Calculated properties

[SevenNet-0 (machine-learned potential)] LaAuIn5 [P4/mmm]: bulk modulus = 48 GPa
[mTASK] Na5CuO2Te [P4/mmm]: computed smallest direct gap = 3.481 eV
[r²SCAN] SrMnO3 [R-3c], spins alternating (0001) planes: net magnetic moment = 0.00 μB/atom
[rVV10] C7H4NiO2S7 [C2/c], at 4 GPa: volume = 12.8 Å³/atom; vs expt.: C7H4NiO2S7 (C2/c) at ambient pressure: volume 15.38 Å³/atom (diffraction)
[r²SCAN] ScMnSi [P4/nmm]: elastic constant C13 = 64.34 GPa, elastic constant C33 = 209.2 GPa, elastic constant C44 = 77.28 GPa, largest spin moment on one atom = 2.598 μB, orbital moment of the most magnetic element = 0.014 μB, Poisson's ratio (Hill average) = 0.229
[PBEsol] Zn2Sb2O7 [C2/m]: volume = 14.4 Å³/atom
[PBEsol] Au9Zn2 [C2/m]: formation energy = -0.10 eV/atom
[HSE03] BaYCu2Ge2 [P-3m1]: density of states within about 0.2 eV of the Fermi level = 0.385 states/eV per atom
[r²SCAN] BaPb3 [R-3m], +1.6% biaxial strain in the (0001) plane, other dimensions held: computed band gap = 0.00 eV; vs expt.: unstrained BaPb3 (R-3m): band gap 0 eV (a metal, no gap)
[PBEsol] LaSn2TaO6 [R-3]: volume = 15.0 Å³/atom
[WC] GeSi8C [R3m] (remark: doubtful: it includes the strain energy of another functional's geometry): formation energy = 0.20 eV/atom
[PBEsol+DMFT] Ni4Cd3Al [I4/mmm]: largest lasting moment of a d shell in the paramagnet = 0.080 μB, largest instantaneous moment of a d shell = 0.912 μB, mass enhancement of the quasiparticles = 1.340
[rVV10] C12H10I2ZnN2O4 [P-1] (remark: doubtful: the cell isn't fully relaxed): computed band gap = 1.33 eV
[HISS] Au2NiSn [R3m], +1.8% shear strain between [1-100] and [0001]: density of states within about 0.2 eV of the Fermi level = 0.335 states/eV per atom, mean Fermi velocity = 9.549 10⁵ m/s, energy relative to the unstrained cell = 0.320 meV/atom, shear stress = 0.257 GPa
[PBEsol] LiHg2GaTe4 [I-4]: density = 6.492 g/cm³, mean distance to the nearest neighbour = 2.686 Å, lattice constant a = 6.302 Å, lattice constant c = 12.73 Å, mean distance from the Li site to its 4 nearest neighbours = 2.686 Å
[PBEsol] Fe7Pb [I4/mmm]: density = 9.980 g/cm³, mean distance to the nearest neighbour = 2.479 Å, lattice constant a = 4.031 Å, lattice constant c = 12.25 Å, mean distance from the Pb site to its 8 nearest neighbours = 2.638 Å
[MACE-MPA-0 (machine-learned potential)] Ta5Mn4Co [P4/mmm]: elastic constant C44 = 87.86 GPa, Poisson's ratio (Hill average) = 0.320, longitudinal speed of sound in a polycrystal = 5.157 km/s, transverse speed of sound in a polycrystal = 2.654 km/s, elastic Debye temperature = 364.7 K
[r²SCAN] Ba4SbTe2Br [I4/mmm]: bulk modulus = 28 GPa
[SCAN+rVV10] MgV2S4 [Fd-3m], spins parallel: net magnetic moment = 0.57 μB/atom
[PBEsol] Hg2Be3S4Se [I-4m2]: lowest optical phonon at the zone centre (negative if imaginary) = 25.90 cm⁻¹, mean electronic relative permittivity = 7.428, long-wavelength refractive index (mean over directions) = 2.725
[vdW-DF-cx] Mg2C [Fm-3m], -2% uniaxial strain along [111]: volume = 13.8 Å³/atom
[rVV10] C8H14O4 [P1], -0.5% biaxial strain in the (010) plane: volume = 8.0 Å³/atom; vs expt.: unstrained C8H14O4 (P1): volume 8.53 Å³/atom (296 K, diffraction)
[r²SCAN] NiCu6 [C2/m]: lattice constant a = 8.341 Å, lattice constant b = 2.517 Å, lattice constant c = 7.542 Å, density = 9.273 g/cm³, mean distance to the nearest neighbour = 2.497 Å, β of the conventional cell = 95.69 °
[HSE06] Pb5SiO8 [P-1]: onset of strong absorption (10 per μm) = 3.577 eV, reflectance at 589 nm = 17.84 %, refractive index at 589 nm = 2.462, extinction coefficient at 589 nm = 0.000, refractive index at 193 nm = 2.040, extinction coefficient at 193 nm = 1.484
[mBEEF] Zn4SiGe3As8 [C2] (remark: doubtful: it includes the strain energy of another functional's geometry): formation energy = -0.18 eV/atom
[rev-vdW-DF2] As8Te3 [R-3m], -3% biaxial strain in the (0001) plane: volume = 23.9 Å³/atom
[LDA] CrNbCN [P4/mmm]: density of states within about 0.4 eV of the Fermi level = 0.445 states/eV per atom, largest spin moment on one atom = 2.006 μB
[BEEF-vdW] In6GaAs6Sb [R3m], +3.6% biaxial strain in the (0001) plane, other dimensions held: energy relative to the unstrained cell = 23.45 meV/atom, mean in-plane stress, positive in tension = 3.170 GPa
[PET-OMat-S (machine-learned potential)] Cr3Rh4 [I4/mmm], -1.5% biaxial strain in the (001) plane: energy relative to the unstrained cell = 6.516 meV/atom, mean in-plane stress, positive in tension = -5.543 GPa
[LDA] Na2SeO4 [Cmcm]: hole mass (harmonic mean over directions) = 3.008 m_e
[PBEsol] Sc2S3 [Fddd], +0.8% uniaxial strain along [001]: volume = 20.6 Å³/atom
[BLYP] Co2AlSn2 [P-3m1], +2% biaxial strain in the (10-10) plane: density of states within about 0.2 eV of the Fermi level = 0.502 states/eV per atom, energy relative to the unstrained cell = 5.720 meV/atom, mean in-plane stress, positive in tension = 2.652 GPa